Simulation summary

## Ca$_{3}$MgCu$_{2}$ [P4/mmm], (100) plane strained biaxially by +0.5%
r2SCAN+D3(BJ) results
mean atomic volume: 24 Å3/atom

## rhombohedral Ba$_{2}$BiTaO$_{6}$, (10$\bar{1}$0) plane strained biaxially by +1%
DFT (r2SCAN) results
total (electronic + ionic) dielectric constant: 127

## germanium(IV) sulfide [Pna2$_{1}$]
PET-OMAD-S+D3(BJ) (machine-learned potential) results
mean atomic volume: 21 Å3/atom
observed: GeS2 (I-42d): volume = 22.88 Å³/atom (diffraction)

## Rb$_{2}$TlI$_{3}$ [Immm], (001) plane strained biaxially by -1.5%
hybrid DFT (HSE06) results
longest Tl–X distance (X = first-shell neighbor): 3.609 Å
(001) out-of-plane strain: 1.302 %

## KAlSeTe [I212121], +3.6% uniaxial strain along [010], other dimensions held
mBEEF results
elastic strain energy: 6.995 meV/atom
stress along the uniaxial loading direction (positive for tension): 1.866 GPa

## MgCu2SiS2TeSe [P1]
WC results
remark: doubtful
direction-averaged hole mass m$_{h}$ (harmonic mean): 0.469 m₀

## Al4PAs3 [R3m]
evGW0@r2SCAN results
computed band-gap energy: 2.0 eV

## Cd$_{2}$WMoN$_{4}$ [P$\bar{6}$m2], in the Zn$_{2}$WMoN$_{4}$ lattice
r2SCAN-L results
computed band-gap energy: 0.2 eV

## Ba$_{4}$N$_{2}$FI [R$\bar{3}$m]
hybrid DFT (HSE06) results
remark: without LO-TO splitting
top zone-centre optical mode: 418 1/cm

## NiCu$_{3}$ [Pmmm]
WC results
DOS near E$_{F}$ (about ±0.2 eV): 0.527 states/eV per atom
average electron speed at the Fermi level: 4.714 10⁵ m/s

## Zr$_{3}$CuAl$_{3}$Si$_{2}$ [P$\bar{6}$2m]
hybrid DFT (HSE06) results
remark: doubtful: the average over energy may be far from the value at the Fermi level itself, and can even change the other way
DOS near E$_{F}$ (about ±0.2 eV): 0.240 states/eV per atom

## Mg3Sc3Rh2 [P-62m]
DFT (r2SCAN) results
DOS near E$_{F}$ (about ±0.2 eV): 0.599 states/eV per atom

## Cs$_{3}$NaMoWO$_{8}$ [P3m1], (0001) plane strained biaxially by +0.5%
hybrid DFT (HSE06) results
computed band-gap energy: 6.2 eV

## ordered AlP$_{0.75}$As$_{0.25}$ [R3m], P = 8 GPa
DFT (r2SCAN) results
remark: without LO-TO splitting
top zone-centre optical mode: 506 1/cm

## NiIr$_{2}$ [P$\bar{3}$m1]
DFT (r2SCAN) results
incompressibility: 324 GPa

## SrZn2GaGe [I4mm]
DFT (r2SCAN) results
DOS near E$_{F}$ (about ±0.2 eV): 0.229 states/eV per atom
isotropically averaged Drude plasma energy: 4.931 eV
in-plane Drude plasma frequency: 5.469 eV
c-axis Drude plasma frequency: 3.622 eV
(ρλ)_avg over directions: 18.88 10⁻¹⁶ Ω m²
ρλ figure of merit for basal-plane transport: 15.75 10⁻¹⁶ Ω m²